## chalcopyrite CuInTe$_2$
vdW-DF-cx results
G$_{iso}$: 19.1 GPa
Young's modulus (isotropic average): 50.6 GPa
ν$_{iso}$: 0.327
elastic tensor component C$_{11}$: 64.5 GPa
elastic tensor component C$_{12}$: 41.7 GPa
elastic tensor component C$_{13}$: 40.8 GPa
measured: Young's modulus = 64 GPa (chalcopyrite, ultrasound), Poisson's ratio = 0.313